Simulation summary

According to SevenNet-0 (machine-learned potential), rhombohedral Al4As4Bi3In3 (R3m) has a V/N of 30 Å³ per atom.

According to HSE06, tetragonal Ge2NiRuSm (I-4m2) (external pressure of 3 GPa) has a V/N of 17 Å³ per atom.

According to PET-OMAD-S+D3(BJ) (machine-learned potential), scrutinyite-type tin(IV) oxide ((100)-plane biaxial strain: -3%) has a V/N of 11 Å³ per atom. Experiment gives unstrained SnO2 (P42/mnm) a volume of 11.91 Å³/atom (diffraction).

According to Stillinger-Weber (force field), Zn5SeTe4 (I-4) has a V/N of 27 Å³ per atom.

At the r²SCAN level, orthorhombic GeHfRu (Pnma) ((100)-plane biaxial strain: -1%) shows a V/N of 16 Å³ per atom.

At the TM level, cubic NbO3Sr ((111)-plane biaxial strain: -0.8%) shows a V/N of 13 Å³ per atom. Experimentally, unstrained NbO3Sr (Pnma) has a volume of 13.07 Å³/atom (diffraction).

According to PBEsol, Y6Ru4ZnCd (P4/mmm) has a V/N of 20 Å³ per atom.

At the PET-OMat-S (machine-learned potential) level, monoclinic AgCs4Li3Te8Ti2 (C2) ((001)-plane biaxial strain: -1%) shows a V/N of 37 Å³ per atom.

According to r²SCAN, cubic Br6NbV (Fm-3m) (external pressure of 3 GPa) has a V/N of 32 Å³ per atom.

At the PET-OMat-S (machine-learned potential) level, SnTiSe4 (P-42c) (at 1.5 GPa) shows a V/N of 29 Å³ per atom.

According to r²SCAN, Ag2Al (Cmmm) (-0.5% uniaxial strain along [010]) has a V/N of 16 Å³ per atom.

At the PET-OMat-S (machine-learned potential) level, tetragonal AlLaO (P4/nmm) ((001)-plane biaxial strain: -1%) shows a V/N of 22 Å³ per atom.

According to r²SCAN, monoclinic Ge6SSe4Te (Cm) (external pressure of 1.5 GPa) has a V/N of 23 Å³ per atom.

At the HSE06 level, Ag5Cu3 (I4mm) shows a V/N of 16 Å³ per atom.

At the rMS-RPBEl level, rhombohedral Ba2PdTe (R-3m) shows a V/N of 41 Å³ per atom.

According to r²SCAN, Ga6AsP5 (C222) (-1.6% uniaxial strain along [010]) has a V/N of 20 Å³ per atom.

At the MS2 level, LaBi2O4I (P4/mmm) shows a V/N of 19 Å³ per atom. When it is measured, the volume is 19.32 Å³/atom (diffraction).

According to PBEsol, tetragonal AlNi12Sb3 (P4/mmm) has a V/N of 12 Å³ per atom.

At the PET-MAD-S 1.6+D3(BJ) (machine-learned potential) level, coronene (C24H12) (external pressure of 2 GPa) (remark: doubtful: it relaxed to a cell whose proportions differ from the given one's by over 8%) shows a V/N of 8 Å³ per atom. Experiment gives C24H12 (P21/c) at ambient pressure a volume of 9.85 Å³/atom (diffraction).

At the PBEsol level, monoclinic Al6Nb (C2/m) (-0.8% strain applied along the [001] axis) shows a V/N of 16 Å³ per atom.

At the r²SCAN+rVV10 level, triclinic C10H10Cl2HgN6O2 (P-1) shows a V/N of 11 Å³ per atom. In the lab, C10H10Cl2HgN6O2 (P-1) shows a volume of 11.54 Å³/atom (298 K, diffraction).

According to PBEsol, W3Mo2Ru5 (P4/mmm) has a V/N of 14 Å³ per atom.

At the rigid-ion Morse (force field) level, post-perovskite magnesium metagermanate (Cmcm) (external pressure of 2 GPa) shows a V/N of 9 Å³ per atom. In the lab, MgGeO3 (C2/c) at ambient pressure shows a volume of 10.88 Å³/atom (293 K, diffraction).

According to HSE06, orthorhombic CCrN2Ti2 (Fmm2) (external pressure of 8 GPa) has a V/N of 9 Å³ per atom.

At the PBEsol level, tetragonal IrPd (I4_1/amd) shows a V/N of 14 Å³ per atom.

At the SevenNet-l3i5 (machine-learned potential) level, corundum-type Mg4O9Ta2 ((11-20)-plane biaxial strain: +1%) shows a V/N of 11 Å³ per atom. In the lab, unstrained Mg4O9Ta2 (P-3c1) shows a volume of 10.82 Å³/atom (diffraction).

At the HSE06 level, RaMnSeO6 (P312) (at 6 GPa) shows a V/N of 13 Å³ per atom.

According to r²SCAN, Ir2InB (Cmcm) (-1% uniaxial strain along [010]) has a V/N of 14 Å³ per atom.

According to PBEsol, hexagonal AlC2Hf4Te (P-6m2) has a V/N of 17 Å³ per atom.

At the r²SCAN level, orthorhombic HfNO2Sc (Imma) (external pressure of 2.5 GPa) shows a V/N of 12 Å³ per atom.

According to MACE-MPA-0 (machine-learned potential), tetragonal CuGa8MnRh6 (I4/mmm) has a V/N of 14 Å³ per atom.

At the PET-OMat-S (machine-learned potential) level, trigonal Hg2SeTe3Zn2 (P3m1) shows a V/N of 32 Å³ per atom.